{"compound": "hexagonal AgZr6Sn", "space_group": "P-6m2", "method": "PET-OMAD-S (machine-learned potential)", "remark": "without LO-TO splitting", "highest optical phonon frequency at Γ [cm^-1]": 201}
{"compound": "tetragonal CaMn2Bi2", "space_group": "I4/mmm", "system": "at 0.5 GPa", "method": "SevenNet-0 (machine-learned potential)", "remark": "without LO-TO splitting", "highest optical phonon frequency at Γ [cm^-1]": 190}
{"compound": "rhombohedral LaNiCu2", "space_group": "R3m", "method": "HSE", "remark": "without LO-TO splitting", "highest optical phonon frequency at Γ [cm^-1]": 224}
{"compound": "cubic RuPdP", "space_group": "F-43m", "method": "SOGGA", "remark": "without LO-TO splitting", "highest optical phonon frequency at Γ [cm^-1]": 344}
{"compound": "rhombohedral Al5N2AsSb2", "space_group": "R3m", "method": "r²SCAN", "remark": "doubtful: it relaxed to a cell whose proportions differ from the given one's by over 8%; without LO-TO splitting", "highest optical phonon frequency at Γ [cm^-1]": 694}
{"compound": "CsKRb2Mg4P4", "space_group": "I4mm", "method": "GGA-PBEsol", "remark": "without LO-TO splitting", "highest optical phonon frequency at Γ [cm^-1]": 333}
{"compound": "tetragonal Al2SbBi", "space_group": "I-42d", "method": "GGA-PBEsol", "remark": "without LO-TO splitting", "highest optical phonon frequency at Γ [cm^-1]": 325}
{"compound": "orthorhombic Hf2Mo", "space_group": "Cmcm", "system": "-1% uniaxial strain along [010]", "method": "GGA-PBEsol", "remark": "without LO-TO splitting", "highest optical phonon frequency at Γ [cm^-1]": 187}
{"compound": "monoclinic Nb2TaMo", "space_group": "C2/m", "method": "GGA-PBEsol", "remark": "without LO-TO splitting", "highest optical phonon frequency at Γ [cm^-1]": 222}
{"compound": "rhombohedral KSc2BiO6", "space_group": "R3", "system": "at 8 GPa", "method": "r2SCAN+D3(BJ)", "remark": "without LO-TO splitting", "highest optical phonon frequency at Γ [cm^-1]": 735}
{"compound": "orthorhombic ordered Ga0.4Al0.6P0.8As0.2", "space_group": "Imm2", "system": "+2.4% biaxial strain in the (010) plane", "method": "r2SCAN+D4", "remark": "without LO-TO splitting", "highest optical phonon frequency at Γ [cm^-1]": 459}
{"compound": "cubic NbFeCoSi", "space_group": "F-43m", "method": "GGA-PBEsol", "remark": "without LO-TO splitting", "highest optical phonon frequency at Γ [cm^-1]": 298}
{"compound": "orthorhombic Ag2CuSn", "space_group": "Pmmm", "method": "HSE", "remark": "doubtful: it relaxed to a cell whose proportions differ from the given one's by over 8%; without LO-TO splitting", "highest optical phonon frequency at Γ [cm^-1]": 154}
{"compound": "L12 TiPt3", "space_group": "Pm-3m", "system": "at 4 GPa", "method": "MEAM (force field)", "remark": "without LO-TO splitting", "highest optical phonon frequency at Γ [cm^-1]": 313}
{"compound": "rhombohedral In5NP2As2", "space_group": "R3m", "system": "at 2 GPa", "method": "r²SCAN", "remark": "without LO-TO splitting", "highest optical phonon frequency at Γ [cm^-1]": 520}
{"compound": "orthorhombic ordered In0.8Ga0.2P0.8Sb0.2", "space_group": "Imm2", "system": "at 3 GPa", "method": "r²SCAN", "remark": "without LO-TO splitting", "highest optical phonon frequency at Γ [cm^-1]": 347}
{"compound": "trigonal Co2Zn2Ge", "space_group": "P-3m1", "system": "-2.4% uniaxial strain along [11-20], other dimensions held", "method": "HSE", "remark": "without LO-TO splitting", "highest optical phonon frequency at Γ [cm^-1]": 316}
{"compound": "trigonal dimolybdenum nitride (Mo2N)", "space_group": "P-31m", "system": "on the lattice of Ta2N", "method": "PET-MAD-S 1.6 (machine-learned potential)", "remark": "without LO-TO splitting", "highest optical phonon frequency at Γ [cm^-1]": 581}
{"compound": "hexagonal ordered Si0.5Ge0.5", "space_group": "P63mc", "system": "-0.5% biaxial strain in the (10-10) plane", "method": "GGA-PBEsol", "remark": "without LO-TO splitting", "highest optical phonon frequency at Γ [cm^-1]": 410, "experiment": "Si0.5Ge0.5 (diamond-type random alloy, Fd-3m): highest zone-centre phonon = 490 cm⁻¹ (film, 300 K, Raman scattering)"}
{"compound": "Sr4AsP11", "space_group": "P1", "system": "on the lattice of Ba4AsP11", "method": "PET-OMat-S (machine-learned potential)", "remark": "without LO-TO splitting", "highest optical phonon frequency at Γ [cm^-1]": 427}
{"compound": "wurtzite beryllium telluride", "system": "-0.75% biaxial strain in the (11-20) plane", "method": "GGA-PBEsol", "remark": "without LO-TO splitting", "highest optical phonon frequency at Γ [cm^-1]": 521, "experiment": "BeTe (F-43m): highest zone-centre phonon = 461 cm⁻¹ (film, Raman scattering)"}
{"compound": "orthorhombic calcium pyrotantalate (Ca2Ta2O7)", "space_group": "Cmcm", "system": "at 20 GPa", "method": "GGA-PBEsol", "remark": "without LO-TO splitting", "highest optical phonon frequency at Γ [cm^-1]": 1020}
{"compound": "orthorhombic La3BiAs2", "space_group": "Immm", "method": "rev-vdW-DF2", "remark": "without LO-TO splitting", "highest optical phonon frequency at Γ [cm^-1]": 159}
{"compound": "Be2CuAlTe4", "space_group": "I-42m", "system": "at 4.5 GPa", "method": "HISS", "remark": "without LO-TO splitting", "highest optical phonon frequency at Γ [cm^-1]": 522}